Computed values

At the HSE06 level, RbPb2F5 in Immm shows a calculated energy band gap of 5.14 eV. At the HSE06 level, francium hydride in Pm-3m shows a calculated energy band gap of 3.26 eV. According to HSE06, C10H4N4S4 in P2_1/c has a calculated energy band gap of 2.21 eV. In experiments on it, the optical gap is 2.61 eV (powder, diffuse reflectance). According to HSE06, InCrWO6 in P-31c has a calculated energy band gap of 3.15 eV.